{"formula": "Ti3Cu", "sg": "Pm-3m", "xc": "rSCAN", "density of electronic states g(E) within roughly 0.2 eV on either side of the Fermi level [states/eV per atom]": 1.569, "average Fermi velocity [10⁵ m/s]": 1.671}
{"formula": "MoNb2V3", "sg": "R-3m, #166", "case": "(0001) biaxial strain, ε_∥ = -3%, ε_⊥ = 0", "xc": "HSE06", "remark": "doubtful: the average over energy may be far from the value at the Fermi level itself, and can even change the other way", "density of electronic states g(E) within roughly 0.2 eV on either side of the Fermi level [states/eV per atom]": 0.355}
{"formula": "AuCNb2", "sg": "P63/mmc, #194", "case": "biaxial ε_∥ = +1%, (11-20) plane", "xc": "vdW-DF2", "density of electronic states g(E) within roughly 0.2 eV on either side of the Fermi level [states/eV per atom]": 0.559}
{"formula": "Al2Ni5Y", "sg": "I4/mmm, #139", "xc": "r²SCAN", "density of electronic states g(E) within roughly 0.2 eV on either side of the Fermi level [states/eV per atom]": 0.362}
{"formula": "CrN", "sg": "P63/mmc, #194", "case": "uniaxially strained by -1% along [1-100]", "xc": "PBEsol", "density of electronic states g(E) within roughly 0.2 eV on either side of the Fermi level [states/eV per atom]": 0.659, "energy difference ΔE with respect to the unstrained lattice [meV/atom]": 1.478, "σ (uniaxial, tension positive) [GPa]": -6.047}
{"formula": "face-centered cubic Hf", "xc": "BEEF-vdW", "density of electronic states g(E) within roughly 0.2 eV on either side of the Fermi level [states/eV per atom]": 1.487, "average Fermi velocity [10⁵ m/s]": 4.438, "total-energy difference E − E_R-3m [meV/atom]": 39.06}
{"formula": "WSb2", "sg": "Pnnm", "xc": "r²SCAN", "density of electronic states g(E) within roughly 0.2 eV on either side of the Fermi level [states/eV per atom]": 0.739}
{"formula": "TiNb2Mn3", "sg": "P4/mmm", "case": "+3.6% uniaxial strain along [001]", "xc": "r²SCAN", "density of electronic states g(E) within roughly 0.2 eV on either side of the Fermi level [states/eV per atom]": 0.526, "spin polarisation near the Fermi level [%]": -45.73, "largest single-site spin moment (m_max) [Bohr magnetons]": 0.788, "σ (uniaxial, tension positive) [GPa]": 10.84}
{"formula": "Pt2Pb3", "sg": "P-3m1", "xc": "AM05", "density of electronic states g(E) within roughly 0.2 eV on either side of the Fermi level [states/eV per atom]": 0.429, "shear modulus (VRH average) [GPa]": 18.85, "VRH-averaged elastic modulus E [GPa]": 52.74, "elastic tensor component C11 [GPa]": 114.7, "elastic tensor component C12 [GPa]": 82.53, "elastic tensor component C13 [GPa]": 75.10}
{"formula": "CaCuP2Sr", "sg": "Cmc21, #36", "xc": "PBEsol", "density of electronic states g(E) within roughly 0.2 eV on either side of the Fermi level [states/eV per atom]": 0.528}
{"formula": "CuNi2Rh3", "sg": "P3m1, #156", "xc": "SCAN", "density of electronic states g(E) within roughly 0.2 eV on either side of the Fermi level [states/eV per atom]": 1.189, "spin polarisation near the Fermi level [%]": -18.40, "largest single-site spin moment (m_max) [Bohr magnetons]": 0.965}
{"formula": "Sc4RuCo", "sg": "I422", "case": "at 8 GPa", "xc": "MS-B86bl", "density of electronic states g(E) within roughly 0.2 eV on either side of the Fermi level [states/eV per atom]": 0.931}
{"formula": "GeHf2Si2W", "sg": "Cmmm, #65", "xc": "r2SCAN+SOC", "density of electronic states g(E) within roughly 0.2 eV on either side of the Fermi level [states/eV per atom]": 0.533}
{"formula": "HgPbTe3Zn", "sg": "I4mm, #107", "xc": "r²SCAN", "density of electronic states g(E) within roughly 0.2 eV on either side of the Fermi level [states/eV per atom]": 0.482}
{"formula": "Al2Co3W", "sg": "P4/mmm, #123", "xc": "LDA", "density of electronic states g(E) within roughly 0.2 eV on either side of the Fermi level [states/eV per atom]": 0.452}
{"formula": "MoNi3Pd4", "sg": "I4/mmm, #139", "case": "at p = 6 GPa", "xc": "r²SCAN", "density of electronic states g(E) within roughly 0.2 eV on either side of the Fermi level [states/eV per atom]": 0.976, "spin polarisation near the Fermi level [%]": -22.65, "largest single-site spin moment (m_max) [Bohr magnetons]": 0.642}
{"formula": "AlAu5Zn4", "sg": "P4/mmm, #123", "xc": "HSE12+SOC", "density of electronic states g(E) within roughly 0.2 eV on either side of the Fermi level [states/eV per atom]": 0.207}
{"formula": "TaCo2Al", "sg": "Fm-3m", "case": "-1% biaxial strain in the (001) plane", "xc": "PBEsol+SOC", "density of electronic states g(E) within roughly 0.2 eV on either side of the Fermi level [states/eV per atom]": 0.506, "largest single-site spin moment (m_max) [Bohr magnetons]": 0.940, "largest magnitude of the atomic orbital moment μ_L [Bohr magnetons]": 0.052, "experimental value": "unstrained TaCo2Al (Fm-3m): ordered moment 0.75 μB (for Co)"}
{"formula": "AgCLa", "sg": "P4/nmm, #129", "xc": "HSE06", "density of electronic states g(E) within roughly 0.2 eV on either side of the Fermi level [states/eV per atom]": 0.333}
{"formula": "BaFe2LaO5", "sg": "P4/mmm, #123", "case": "collinear AFM, moments changing sign from one (001) plane to the next", "xc": "MS-B86bl", "density of electronic states g(E) within roughly 0.2 eV on either side of the Fermi level [states/eV per atom]": 0.447, "spin polarisation near the Fermi level [%]": 10.64, "largest single-site spin moment (m_max) [Bohr magnetons]": 3.471}
{"formula": "Sn2YZn2", "sg": "P4/nmm, #129", "xc": "AM05", "density of electronic states g(E) within roughly 0.2 eV on either side of the Fermi level [states/eV per atom]": 0.481}
{"formula": "B2Co3Sm", "sg": "P6/mmm, #191", "xc": "OFR2", "density of electronic states g(E) within roughly 0.2 eV on either side of the Fermi level [states/eV per atom]": 1.046, "spin polarisation near the Fermi level [%]": 66.39, "largest single-site spin moment (m_max) [Bohr magnetons]": 5.073}
{"formula": "In5N4P", "sg": "R3m, #160", "case": "uniaxially strained by +2% along [11-20]", "xc": "r²SCAN", "density of electronic states g(E) within roughly 0.2 eV on either side of the Fermi level [states/eV per atom]": 0.062, "energy difference ΔE with respect to the unstrained lattice [meV/atom]": 2.361, "σ (uniaxial, tension positive) [GPa]": 2.301}
{"formula": "Al7Ti3", "sg": "C2/m, #12", "xc": "PBEsol", "density of electronic states g(E) within roughly 0.2 eV on either side of the Fermi level [states/eV per atom]": 0.480}
{"formula": "Ta3NbN4", "sg": "Imm2", "case": "+1% biaxial strain in the (010) plane", "xc": "rSCAN", "density of electronic states g(E) within roughly 0.2 eV on either side of the Fermi level [states/eV per atom]": 0.035}
{"formula": "AlMoNiTa", "sg": "F-43m, #216", "case": "uniaxially strained by -0.75% along [001]", "xc": "SOGGA", "density of electronic states g(E) within roughly 0.2 eV on either side of the Fermi level [states/eV per atom]": 0.501, "average Fermi velocity [10⁵ m/s]": 2.404, "energy difference ΔE with respect to the unstrained lattice [meV/atom]": 0.521, "σ (uniaxial, tension positive) [GPa]": -1.460}
{"formula": "CoFeNi4", "sg": "C2/m, #12", "case": "at the lattice parameters of FePdNi4", "xc": "r²SCAN", "density of electronic states g(E) within roughly 0.2 eV on either side of the Fermi level [states/eV per atom]": 0.793, "spin polarisation near the Fermi level [%]": -63.71, "largest single-site spin moment (m_max) [Bohr magnetons]": 3.096}
{"formula": "Hf2InOs", "sg": "P4/mmm, #123", "case": "at the lattice parameters of Hf2FeIn", "xc": "HSE12", "density of electronic states g(E) within roughly 0.2 eV on either side of the Fermi level [states/eV per atom]": 0.507}
{"formula": "PtCo3Al4", "sg": "P4/mmm", "case": "+0.75% uniaxial strain along [110]", "xc": "PBEsol", "density of electronic states g(E) within roughly 0.2 eV on either side of the Fermi level [states/eV per atom]": 0.358, "energy difference ΔE with respect to the unstrained lattice [meV/atom]": 0.569, "σ (uniaxial, tension positive) [GPa]": 1.913}
{"formula": "γ-Ni", "xc": "LDA (VWN)", "density of electronic states g(E) within roughly 0.2 eV on either side of the Fermi level [states/eV per atom]": 1.719, "average Fermi velocity [10⁵ m/s]": 2.779, "spin polarisation near the Fermi level [%]": -79.44, "largest single-site spin moment (m_max) [Bohr magnetons]": 0.609, "experimental value": "ordered moment 0.62 μB (for Ni, neutron scattering)"}
{"formula": "CeSi2", "sg": "I41/amd, #141", "xc": "HISS", "density of electronic states g(E) within roughly 0.2 eV on either side of the Fermi level [states/eV per atom]": 0.845}
{"formula": "Ba2CdNRu", "sg": "P4/mmm, #123", "case": "at the lattice parameters of Ba2RuZnN", "xc": "r2SCAN+SOC", "density of electronic states g(E) within roughly 0.2 eV on either side of the Fermi level [states/eV per atom]": 0.497}